Cd2SiO4 (Fd-3m)
functional: HSE06
calculated least direct gap: 2.88 eV

hexagonal Ti2Mo2CN3 (#194)
functional: r2SCAN
magnetic moment: 0.00 μB/atom

tetragonal MnSc2N2 (#139)
functional: r2SCAN
remark: the magnetic order is undecided
magnetic moment: 0.00 μB/atom

cubic thorium(IV) nitride (#220)
functional: HSE06
volume: 15.7 Å³/atom
lab value: Th3N4 (R-3m): volume = 16.96 Å³/atom (diffraction)

BiGeTe4 (P-3m1)
functional: HSE06
calculated least direct gap: 0.93 eV

monoclinic lithium titanyl arsenate (#15)
functional: HSE06+D3
formation energy: -2.23 eV/atom

hexagonal Ni6Si2B (#189)
functional: r²SCAN, harmonic
lowest optical phonon at Γ (negative if imaginary) by r2SCAN: 161 cm⁻¹
highest phonon at Γ without the LO shift by r2SCAN: 582 cm⁻¹
lowest phonon among the waves that double the cell (negative if imaginary) by r2SCAN: -14 cm⁻¹
most imaginary phonon (negative, or 0 if there is none) by r2SCAN: -14 cm⁻¹
top of the phonon spectrum by r2SCAN: 651 cm⁻¹

monoclinic Ga3Al (#8)
functional: r2SCAN
spin polarisation of the current, negative for the minority spin: 0.00 %
lowest plasma frequency of any direction: 2.13 eV
highest plasma frequency of any direction: 6.45 eV
resistivity times mean free path: 28.2 10⁻¹⁶ Ω m²
resistivity times mean free path, along the best axis: 15.1 10⁻¹⁶ Ω m²
resistivity times mean free path, along the worst axis: 90.1 10⁻¹⁶ Ω m²